Within HSE06, an atomically thin sheet of Mo3SeS5 (remark: doubtful) is found to have an ionization potential (IP) of 6.05 eV.
The (010) surface plane of ordered Ga0.5Al0.5Sb (space group Pmc2_1) (22.5 Å slab) was studied in r2SCAN, where its ionization potential (IP) equals 4.79 eV.
Within PBE, the (010) surface plane of NaNO2 (space group Imm2) (5.5 Å slab) is found to have an ionization potential (IP) of 6.38 eV.
Within HSE06@PBE, the (010) surface plane of ordered Hf0.5Zr0.5O2 (space group Pc) (10.5 Å slab) is found to have an ionization potential (IP) of 8.36 eV.
Within PW91, the (001) surface of Pb2P2S7 (space group C2) (14.6 Å film) is found to have an ionization potential (IP) of 5.78 eV.
Within PBE, the (100) surface of SiGeO4 (space group Cmmm) (9.2 Å film) is found to have an ionization potential (IP) of 7.77 eV.
Within PBE, the (11-20) surface plane of In2AlAs3 (space group P3m1) (6.4 Å slab) is found to have an ionization potential (IP) of 5.09 eV.
Within r2SCAN+rVV10, a sheet of BP (space group Fmm2) (1 layer) is found to have an ionization potential (IP) of 5.28 eV.
The (100) surface of Sn2SSe (space group Pmn21) (8.2 Å film) was studied in HSE06, where its ionization potential (IP) equals 5.45 eV.
The (010) surface plane of YSc2InAlN5 (space group Imm2) (4.6 Å slab) was studied in PBEsol, where its ionization potential (IP) equals 3.82 eV.
Within LDA, the (11-20) surface plane of Sn2CGe (space group R3m) (7.8 Å slab) is found to have an ionization potential (IP) of 4.33 eV.
When the (110) surface of AlSb (F-43m) is measured, the ionisation energy is 5.22 eV ((110) face). Within HSE06, the (110) surface plane of zinc-blende AlSb (13.2 Å slab) is found to have an ionization potential (IP) of 5.27 eV.
The (10-11) surface plane of ilmenite NaSbO3 (13.5 Å slab) was studied in r2SCAN, where its ionization potential (IP) equals 6.65 eV.
The (0001) surface of beta-Ge3N4 (space group P63/m) (7.7 Å film) was studied in HSE06@PBE, where its ionization potential (IP) equals 6.79 eV.
Within r2SCAN, the (101) surface plane of ZnGa2S4 (space group I-42m) (14.0 Å slab) is found to have an ionization potential (IP) of 6.58 eV.
Within PBE, S substituting for Cl (next to 1 Mg and 2 Zn) in a sheet of Mg2ZnCl6 (1 in 18) (remark: doubtful) is found to have an ionization potential (IP) of 7.43 eV.